First-principles data

formula & space group & system & theory & remark & result & expt. \\
\hline
ordered TiSn0.5Si1.5O6 & P1, no. 1 & - & WC & doubtful: it includes the strain energy of another functional's geometry & ΔE_mix vs. P2 TiSiO4 and P2 SnSiO4 -2.194 meV atom⁻¹ & - \\
SiC & P3m1 & - & hybrid DFT (HSE06) & - & calculated largest gap near E_F 2.672 eV; calculated HOMO-LUMO energy gap ΔE_HL 2.672 eV & SiC (phase not stated): band gap 2.3 eV (298 K, one of two polymorphs) \\
Au (gold) & Im-3m, no. 229 & - & PET-MAD-S 1.6 (machine-learned potential) & - & cell volume per atom 17.8 Å3/atom & Au (Fm-3m): volume 16.88 Å³/atom (293 K, diffraction) \\
ordered Ge0.25Si0.75 & R3m, no. 160 & (11-20)-oriented surface, 15.5 Å thick hydrogen-passivated film & DFT-PBE & - & E_vac − E_VBM 4.51 eV & - \\